Simulation summary

Q: What does GGA-PBEsol give for Ga3AlN2SbP [Cm, No. 8]?
A: The density of states within about 0.4 eV of the Fermi level is 0.217 states/eV per atom and the highest zone-centre vibration of the computed cell is 657.5 cm⁻¹.

Task: estimate the GFN1-xTB (tight binding) result for wurtzite GaP (under 1 GPa pressure).
Answer: volume 22.2 Å³/atom
In experiments on GaP (F-43m) at ambient pressure, the volume is 20.24 Å³/atom (diffraction).

Task: estimate the r²SCAN+D3(BJ) result for BaSb2O4 [R-3m].
Answer: mean electron mass 1.44 m_e

Q: What does HSE06+D3(BJ) give for LaBiO2I2 [P4mm]?
A: The calculated smallest direct gap is 2.807 eV, the hole mass (harmonic mean over directions) is 0.675 m_e, the shear modulus (Hill average) is 26.01 GPa, the Young's modulus (Hill average) is 64.22 GPa, the elastic constant C11 is 117.0 GPa and the elastic constant C12 is 39.69 GPa.